First-principles data

Ni3Sn-type Pt3U / r2SCAN meta-GGA / G-modulus 42 GPa / E-modulus 119 GPa
tetragonal barium molybdate(VI) / AFQMC on the volume (with the RPA's size correction) / auxiliary-field QMC bulk modulus B 71.1 GPa / volume from auxiliary-field quantum Monte Carlo 16.50 Å3/atom / relative AFQMC correction to the equilibrium volume -1.6 % [lab value: bulk modulus = 56 GPa (scheelite, high-pressure synchrotron powder X-ray diffraction), volume = 16.67 Å³/atom (298 K, diffraction)]
Na2Mg3F8 [C2/m] / diffusion Monte Carlo on cohesion (with LDA's fixed nodes, against r2SCAN) / diffusion Monte Carlo correction to the cohesive energy -0.03 eV per atom
AsBiIn2 [I-42d] / r2SCAN+rVV10 / average volume per atom 32.6 Å3/atom
BaAg2S2 [P-3m1] / r2SCAN+rVV10 / calculated VBM–CBM gap 1.35 eV
HfMnSi [Pnma] / r2SCAN meta-GGA / density 9.26 g cm⁻³ / E_hull (compound itself excluded from the hull) -89 meV per atom / cohesion energy 5.50 eV per atom / DOS at the Fermi level 0.24 per eV per atom
lithium orthoantimonate [P2/c] / diffusion Monte Carlo on cohesion (with LDA's fixed nodes, against r2SCAN) / diffusion Monte Carlo correction to the cohesive energy 0.06 eV per atom
corundum-type divanadium trioxide / HSE06 hybrid DFT / average volume per atom 10.1 Å3/atom [lab value: volume = 9.86 Å³/atom (diffraction)]